Calculated properties

* ordered CuAlS$_{0.5}$Se$_{1.5}$ (C2, #5): PET-OMAD-S (machine-learned potential) minimum optical phonon frequency ω$_{min}$ at the Γ point (imaginary modes negative) 58.24 cm^-1
* ordered Ga$_{0.5}$Al$_{0.5}$Sb (P$\bar{4}$m2, #115): DFT (LDA) minimum optical phonon frequency ω$_{min}$ at the Γ point (imaginary modes negative) 57.68 cm^-1
* AlNbC$_2$ (aluminum niobium carbide) (R$\bar{3}$m, #166): MACE-MPA-0 (machine-learned potential) minimum optical phonon frequency ω$_{min}$ at the Γ point (imaginary modes negative) 137.9 cm^-1
* ordered Sn$_{0.5}$Ge$_{0.25}$Si$_{0.25}$ (Pmm2, #25), under biaxial strain of +1% in the (001) plane: PET-OMat-S (machine-learned potential) minimum optical phonon frequency ω$_{min}$ at the Γ point (imaginary modes negative) 58.49 cm^-1
* GeTiO4 (F-43m), -1.5% biaxial strain in the (001) plane: DFT-PBE minimum optical phonon frequency ω$_{min}$ at the Γ point (imaginary modes negative) -75.42 cm^-1, average high-frequency dielectric constant 2.650, zero-frequency electronic refractive index (directional average) 1.628, Δn (n$_e$ − n$_o$) 0.025
* ordered Zn$_{0.5}$Cd$_{0.5}$S$_{0.5}$Se$_{0.5}$ (R3m, #160): DFT-PBEsol minimum optical phonon frequency ω$_{min}$ at the Γ point (imaginary modes negative) 46.28 cm^-1
* Ta2AsP (P-6m2): DFT-PBEsol minimum optical phonon frequency ω$_{min}$ at the Γ point (imaginary modes negative) 154.1 cm^-1
* Li5SbO5 (C2/m): SevenNet-l3i5 (machine-learned potential) minimum optical phonon frequency ω$_{min}$ at the Γ point (imaginary modes negative) 156.7 cm^-1
* ordered Si$_{0.5}$Sn$_{0.5}$ (C2/c, #15), (001)-plane biaxial strain: +1%, cell clamped out of plane: GFN1-xTB (tight binding) minimum optical phonon frequency ω$_{min}$ at the Γ point (imaginary modes negative) 30.14 cm^-1
* Al4P3As (Amm2): PBE+D3(BJ) minimum optical phonon frequency ω$_{min}$ at the Γ point (imaginary modes negative) 84.39 cm^-1
* CsKCl2 (Cmcm): revPBE+D3(BJ) minimum optical phonon frequency ω$_{min}$ at the Γ point (imaginary modes negative) 27.31 cm^-1
* Sn3Ge (P-4m2): DFT-PBE minimum optical phonon frequency ω$_{min}$ at the Γ point (imaginary modes negative) 42.18 cm^-1
* petedunnite (CaO$_6$Si$_2$Zn) (C2/c, #15): DFT-r2SCAN minimum optical phonon frequency ω$_{min}$ at the Γ point (imaginary modes negative) 107.3 cm^-1, average high-frequency dielectric constant 3.057, zero-frequency electronic refractive index (directional average) 1.748 [experiment: refractive index = 1.72 (powder, at 589 nm, middle principal value, optical microscopy)]
* NaAgSe (sodium silver selenide) (P4/nmm, #129), under biaxial strain of -1.5% in the (001) plane: DFT (LDA) minimum optical phonon frequency ω$_{min}$ at the Γ point (imaginary modes negative) 49.32 cm^-1
* GeSe$_2$Zn (R$\bar{3}$m, #166): DFT (LDA) minimum optical phonon frequency ω$_{min}$ at the Γ point (imaginary modes negative) 32.18 cm^-1
* ordered Ru$_2$Al$_{0.5}$Ga$_{0.5}$O$_4$ (F$\bar{4}$3m, #216): PET-OMat-S (machine-learned potential) minimum optical phonon frequency ω$_{min}$ at the Γ point (imaginary modes negative) 150.6 cm^-1
* W2Ta3 (Fmmm): PET-OMAD-S (machine-learned potential) minimum optical phonon frequency ω$_{min}$ at the Γ point (imaginary modes negative) 50.00 cm^-1
* willemite-II silicon nitride, +1% [001] uniaxial strain: DFT-PBE minimum optical phonon frequency ω$_{min}$ at the Γ point (imaginary modes negative) 276.0 cm^-1, average high-frequency dielectric constant 4.700, zero-frequency electronic refractive index (directional average) 2.168, Δn (n$_e$ − n$_o$) 0.005 [experiment: unstrained Si3N4 (amorphous): refractive index = 2.05; unstrained Si3N4 (phase not stated): electronic permittivity = 4]
* LaCrO2S (P4/mmm): PET-OMat-S (machine-learned potential) (remark: not the ground state) minimum optical phonon frequency ω$_{min}$ at the Γ point (imaginary modes negative) -192.3 cm^-1
* H$_2$OSn$_2$ (C2/m, #12): rev-vdW-DF2 minimum optical phonon frequency ω$_{min}$ at the Γ point (imaginary modes negative) 37.20 cm^-1
* As$_2$O$_6$Sr (P$\bar{3}$1m, #162): DFT-PBE minimum optical phonon frequency ω$_{min}$ at the Γ point (imaginary modes negative) 120.6 cm^-1
* ordered SnZr$_{0.5}$Ti$_{0.5}$O$_3$ (Pmm2, #25): DFT-PBE minimum optical phonon frequency ω$_{min}$ at the Γ point (imaginary modes negative) -38.93 cm^-1
* IrCo$_2$NiSi$_8$ (iridium cobalt nickel silicide) (C2/m, #12): MACE-MPA-0 (machine-learned potential) minimum optical phonon frequency ω$_{min}$ at the Γ point (imaginary modes negative) 80.44 cm^-1
* β-quartz GeO2 (P6222): DFT-PBEsol minimum optical phonon frequency ω$_{min}$ at the Γ point (imaginary modes negative) -110.9 cm^-1, average high-frequency dielectric constant 2.776 [experiment: GeO2 (P42/mnm): electronic permittivity = 4.4 (along c)]